First-principles data

Calculations on Be3MnAu3Hg in R3, #146 ((0001)-plane biaxial strain: +3%) with PBEsol yield a mean atomic volume of 14.4 Å3/atom. With r²SCAN, we obtain for Mg2Co3Cu3C2 in P-4m2, #115 (at 7.5 GPa) a mean atomic volume of 10.7 Å3/atom. Calculations on ZnSnPAs in I212121, #24 ((001)-plane biaxial strain: +2%) with PBE yield a mean atomic volume of 25.2 Å3/atom. Calculations on Hg2SnSe2Te in I4/mmm with LDA yield a mean atomic volume of 24.8 Å3/atom. Calculations on BaSrCr2O6 in Fm-3m, #225 with PBEsol yield a mean atomic volume of 11.3 Å3/atom. With PBE, we obtain for marcasite-type RuP2 in Pnnm (at 8 GPa) a mean atomic volume of 14.1 Å3/atom. Experimentally, RuP2 (Pnnm) at ambient pressure has a volume of 14.42 Å³/atom (diffraction). Calculations on TiVO4 in P-421m (+0.5% biaxial strain in the (001) plane) with PBE yield a mean atomic volume of 10.4 Å3/atom. Calculations on CuSe2NbO7 in Cmcm, #63 with r²SCAN+D3(BJ) yield a mean atomic volume of 13.1 Å3/atom.